DFT results

crystal  symmetry  system  theory  remark  result  experiment
Sr2TiO3F2  #129  -  DFT-r2SCAN  -  nearest-neighbour Ti–O distance 1.75 Å; nearest-neighbour Sr–F distance 2.42 Å; nearest-neighbour Sr–O distance 2.47 Å  -
La2Hf2O7 pyrochlore  -  p-type conduction  r2SCAN + SOC  -  thermoelectric power at 900 K and a carrier density of 1e+18 cm⁻³ 785 uV/K; thermoelectric power at 900 K and a carrier density of 1e+19 cm⁻³ 587 uV/K; thermoelectric power at 900 K and a carrier density of 1e+20 cm⁻³ 390 uV/K; thermoelectric power at 900 K and a carrier density of 1e+21 cm⁻³ 202 uV/K  -
SrGe2S5  Fd-3m  -  DFT-HSE06  -  electronic part of the relative permittivity (ε_el) 4.69; refractive index (RI) 2.17; birefringence 0.000; normal-incidence reflectivity from ε_∞ 0.136; electronic polarizability α_e 26.0 Å³ per formula unit  -
RbNbOBr4  C2  -  r2SCAN+rVV10  -  mean on-site force constant Φ_ii of Rb 33 N/m; mean on-site force constant Φ_ii of Nb 376 N/m; mean on-site force constant Φ_ii of O 243 N/m; mean on-site force constant Φ_ii of Br 73 N/m  -
La3Cu3Sb4  I-43d  electrons  HSE06 + SOC  -  thermoelectric power at 900 K and a carrier density of 1e+18 cm⁻³ -134 uV/K; thermoelectric power at 900 K and a carrier density of 1e+19 cm⁻³ -221 uV/K; thermoelectric power at 900 K and a carrier density of 1e+20 cm⁻³ -152 uV/K  -
BaMg4Si3  #123  -  r2SCAN + SOC  The undoped crystal's own electrons and holes change the coefficient by 10 μV/K or more up to 10²¹ per cm³ at 300 K, up to 10²¹ at 600 K and up to 10²¹ at 900 K, and the second set's often at heavier doping and lower temperature too. Those values hang on the overlap, and on giving electrons and holes the same relaxation time. r2SCAN can close a real gap. HSE06 gives these bands no gap  n_i(300 K) 2e+20 cm^-3; n_i(600 K) 2.5e+20 cm^-3; n_i(900 K) 3.1e+20 cm^-3  -
Mg2TaN3  #15  p-type conduction  HSE06 + SOC  -  peak τ-scaled power factor σS²/τ at 300 K 3.7 ×10¹⁰ W/(m K² s); peak τ-scaled power factor σS²/τ at 600 K 11 ×10¹⁰ W/(m K² s); peak τ-scaled power factor σS²/τ at 900 K 25 ×10¹⁰ W/(m K² s)  -
BaGa2As2  #14  evaluated at temperature T = 600 K  r2SCAN+rVV10  -  ω at 50% κ_ph accumulation 34 cm-1; ω at 90% κ_ph accumulation 83 cm-1  -
LaAuO3  P21/m  at 600 K  DFT-r2SCAN  -  κ_L,a 3.8 W/m-K; κ_ph ∥ b 6.6 W/m-K; lattice thermal conductivity along [001] 4.9 W/m-K  -
MgZnS2  #160  conduction-band electrons  HSE06 + SOC  -  thermoelectric power at 900 K and a carrier density of 1e+18 cm⁻³ -447 uV/K; thermoelectric power at 900 K and a carrier density of 1e+19 cm⁻³ -254 uV/K; thermoelectric power at 900 K and a carrier density of 1e+20 cm⁻³ -96 uV/K  -
PtS2  #166  conduction-band electrons  r2SCAN + SOC  The undoped crystal's own electrons and holes change the coefficient by 10 μV/K or more up to 10¹⁸ per cm³ at 900 K, and the second set's often at heavier doping and lower temperature too. Those values hang on the gap, and on giving electrons and holes the same relaxation time. r2SCAN usually makes a gap too narrow. HSE06 gives these bands a gap of 1.55 eV  peak τ-scaled power factor σS²/τ at 300 K 38 ×10¹⁰ W/(m K² s); peak τ-scaled power factor σS²/τ at 600 K 97 ×10¹⁰ W/(m K² s); peak τ-scaled power factor σS²/τ at 900 K 140 ×10¹⁰ W/(m K² s)  -
MgHgSe2  P3m1  -  r2SCAN+rVV10  -  E_f -0.83 eV per atom  -
Cu2InGaTe2Se2  #5  -  r2SCAN + SOC  The undoped crystal's own electrons and holes change the coefficient by 10 μV/K or more up to 10¹⁹ per cm³ at 600 K and up to 10¹⁹ at 900 K, and the second set's often at heavier doping and lower temperature too. Those values, of which some even have their sign reversed, hang on the gap, and on giving electrons and holes the same relaxation time. r2SCAN usually makes a gap too narrow. HSE06 gives these bands a gap of 0.84 eV  smallest eigenvalue of the σ/τ tensor at zero doping and 300 K 0.0047 ×10¹⁸ per Ω m s; smallest eigenvalue of the σ/τ tensor at zero doping and 600 K 0.18 ×10¹⁸ per Ω m s; smallest eigenvalue of the σ/τ tensor at zero doping and 900 K 0.73 ×10¹⁸ per Ω m s  -
AgCuF6  P312  -  DFT-r2SCAN  -  atomic volume 11.8 Å^3/atom  -
Sc3As2S  #71  -  DFT-r2SCAN  -  root-mean-square displacement of Sc along one axis at 0 K 0.046 Å; root-mean-square displacement of As along one axis at 0 K 0.038 Å; root-mean-square displacement of S along one axis at 0 K 0.049 Å  -
YF3  #63  -  DFT-r2SCAN  without LO-TO splitting  maximum zone-center phonon frequency (no LO-TO splitting) 466 cm-1  YF3 (Pnma): highest zone-centre phonon = 514 cm⁻¹ (295 K, polarized Raman)